First-principles data

CdHg3Te4 (R3m), at 0.5 GPa by DFT-LDA → calculated band gap 0.0 eV
Ba2CaS3 (Immm) by HSEsol → calculated smallest direct gap 3.146 eV
VRuSi (I4mm) by DFT (PBEsol) → density of states within about 0.2 eV of the Fermi level 0.590 states/eV per atom, mean Fermi velocity 3.607 10⁵ m/s, shear modulus (Hill average) 115.3 GPa, Young's modulus (Hill average) 298.8 GPa, elastic constant C11 417.1 GPa, elastic constant C12 135.5 GPa
L21 MnFe2Ga by r2SCAN meta-GGA (remark: not the ground state) → lowest optical phonon at the zone centre (negative if imaginary) 175.6 cm⁻¹
Rb3AsO4 (P63) by DFT (PBEsol) → formation energy -1.7 eV per atom [expt.: Rb3AsO4 (phase not stated): formation enthalpy = -1669 kJ/mol (single crystal, 298.15 K)]
MnPbO3 (R-3) by r2SCAN meta-GGA → volume 16 Å³ per atom
La4Se3SAt4 (Cm) by DFT-LDA (remark: doubtful: it includes the strain energy of another functional's geometry) → energy of mixing from LaSAt and LaSeAt in the R-3m structure 4.840 meV/atom
wurtzite zinc telluride, +1.2% (0001) biaxial strain by Stillinger-Weber (force field) → volume 29 Å³ per atom [expt.: unstrained ZnTe (P63mc): volume = 27.59 Å³/atom (diffraction)]
LaLuY2O6 (Pm) by HSE06+BSE → refractive index at 589 nm with excitons 2.148
Hf3InN (Pm-3m) by MACE-MPA-0 (machine-learned potential) → shear modulus (Hill average) 73.63 GPa, Young's modulus (Hill average) 190.7 GPa, elastic constant C11 253.5 GPa, elastic constant C12 105.5 GPa, elastic constant C44 73.38 GPa, Poisson's ratio (Hill average) 0.295
δ-tungsten mononitride, +1% (10-10) biaxial strain by DFT (PBEsol) → density of states within about 0.2 eV of the Fermi level 0.508 states/eV per atom, mean Fermi velocity 7.192 10⁵ m/s, energy relative to the unstrained cell 5.254 meV/atom, mean in-plane stress, positive in tension 8.112 GPa
Sr2In3Sn (Cm) by DFT (PBEsol) (remark: without LO-TO splitting) → highest zone-center phonon frequency 147 cm⁻¹
Rb2ZrClBr5 (I4mm) by HSE06 hybrid DFT → volume 35 Å³ per atom
Cr3Al (Fm-3m) by r2SCAN meta-GGA (remark: doubtful; without LO-TO splitting) → highest zone-center phonon frequency 358 cm⁻¹
RuCo2Al3 (P4/mmm) by r2SCAN meta-GGA → resistivity at 300 K 6 μΩ cm
La2ZnIn3 (Cm) by SevenNet-0 (machine-learned potential) → volume 27 Å³ per atom
Al3B2P3As2 (R3m) by MACE-MPA-0 (machine-learned potential) (remark: without LO-TO splitting) → highest zone-center phonon frequency 554 cm⁻¹
AlB2N2P (I-4m2) by DFT (PBEsol) → lowest optical phonon at the zone centre (negative if imaginary) 276.9 cm⁻¹
In4HgSeTe2 (P2/m) by DFT (PBEsol) → formation energy -0.3 eV per atom
SrIn2Se4 (I422) by r²SCAN+D4 → static dielectric constant 12
Li2PdGa (F-43m) by PET-OMAD-S (machine-learned potential) → volume 14 Å³ per atom
Ca2ScN3 (Immm) by DFT-LDA → formation energy -1.4 eV per atom
Zn2SnSe4 (I-4) by r2SCAN meta-GGA → volume 26 Å³ per atom
Li3Cu (Fm-3m) by DFT (PBEsol) → bulk modulus 29 GPa